Computed values

Formula, Symmetry, Method, V/N [Å³ per atom], experiment
ZrO2, "C2/m, no. 12", r2SCAN, 14.9, "ZrO2 (P21/c): volume = 11.73 Å³/atom (298 K, diffraction)"